{"formula": "SrNa₂S₂ (strontium sodium sulfide)", "sg": "P3̄m1", "xc": "BEEF-vdW", "volume [Å3/atom]": 25}
{"formula": "Mg4GaSn5", "sg": "P4/mmm", "xc": "r²SCAN+D3(BJ)-ATM", "density of states N(E) averaged over approximately EF ± 0.2 eV [states/eV per atom]": 0.403}
{"formula": "Zr₂InC (zirconium indium carbide)", "sg": "R3̄m", "xc": "r²SCAN", "density of states N(E) averaged over approximately EF ± 0.4 eV [states/eV per atom]": 0.315}
{"formula": "Hf₅S₈ (hafnium sulfide)", "sg": "R3̄m", "xc": "r²SCAN", "density of states N(E) averaged over approximately EF ± 0.4 eV [states/eV per atom]": 0.305}
{"formula": "ordered Ba₂Zn₀.₇₅Hg₀.₂₅As₀.₅P₁.₅", "sg": "P1", "xc": "GGA-PBEsol", "ΔHf [eV atom⁻¹]": -0.9}
{"formula": "intermetallic NbSn₂", "sg": "Fddd", "xc": "GGA-PBEsol", "volume [Å3/atom]": 22, "experiment": "volume 22.19 Å³/atom (diffraction)"}
{"formula": "cadmium(II) selenide (CdSe)", "sg": "Pmmn", "case": "(100) face, 8.6 Å film", "xc": "MACE-MPA-0 (machine-learned potential)", "specific surface energy [J m-2]": 0.2}
{"formula": "strontium polonide (SrPo)", "sg": "Fm3̄m", "case": "(001) face, 16.9 Å film", "xc": "LDA", "remark": "doubtful: it includes the strain energy of another functional's geometry", "specific surface energy [J m-2]": 0.4}
{"formula": "Al₃PAsSb", "sg": "C222", "xc": "PET-MAD-S 1.6 (machine-learned potential)", "B0 [GPa]": 64}
{"formula": "Y₂Rh₃Si (yttrium rhodium silicide)", "sg": "P6₃/mmc", "case": "(101̄0) face, 4.7 Å film", "xc": "HSE", "work function φ [eV]": 3.2}
{"formula": "TaAsO₅", "sg": "P4/n", "xc": "SevenNet-l3i5+D3(BJ) (machine-learned potential)", "volume [Å3/atom]": 13}
{"formula": "intermetallic Sc₂Ag₃", "sg": "I4/mmm", "xc": "HSE", "density of states N(E) averaged over approximately EF ± 0.4 eV [states/eV per atom]": 0.493}